Calculated properties

Compound  Symmetry  System  Method  Remark  Result  experiment
wurtzite cadmium sulfide  -  -  PBE+D3(BJ)  without LO-TO splitting  top zone-centre optical mode 296 cm⁻¹  CdS (F-43m): highest zone-centre phonon 246 cm⁻¹ (film, 4.1 nm, 100 K, in situ resonant Raman)
AlInSc2N4  P4/mmm  -  GGA-PBEsol  -  conduction-band effective mass 0.27 m0  -
ordered AlP0.5Sb0.5  P-4m2  +2.4% uniaxial strain along [100]  HSE  -  calculated minimum direct band gap 1.090 eV  -
dititanium nitride  P-3m1  -  MS2  -  electronic density of states near the Fermi level (within about 0.2 eV) 0.964 states/eV per atom; mean magnitude of the group velocity on the Fermi surface 2.263 10⁵ m/s  -
ordered Ge0.2Si0.8C  Imm2  -  r²SCAN  -  formation energy -0.22 eV atom⁻¹  -
PbMgS2  Pmmn  -  GGA-PBEsol  -  lowest zone-center optical phonon frequency (negative if imaginary) -75.44 cm⁻¹; orientationally averaged electronic relative permittivity εr,∞ 9.608; isotropically averaged refractive index n(λ → ∞) 3.100  -
SnCa6GeO2  P4/mmm  -  PBE+D3(BJ)  -  formation energy -1.72 eV atom⁻¹  -
SnRuPb2O6  P4/mmm  -  SevenNet-l3i5 (machine-learned potential)  -  formation energy -1.10 eV atom⁻¹  -
Al3P2As  P3m1  -  HSE03  -  calculated band gap Eg 1.89 eV  -
LaSbIn2O6  R32  -  GGA-PBE  doubtful: it includes the strain energy of another functional's geometry  formation energy -1.81 eV atom⁻¹  -
TaScY2O7  Cmmm  -  GGA-PBE  -  calculated band gap Eg 3.15 eV  -
Ga2InScO6  R3  -  GGA-PBE  -  lattice constant a 5.253 Å; c 14.22 Å; volumetric mass density 5.794 g/cm^3; mean nearest-neighbour distance 2.001 Å  -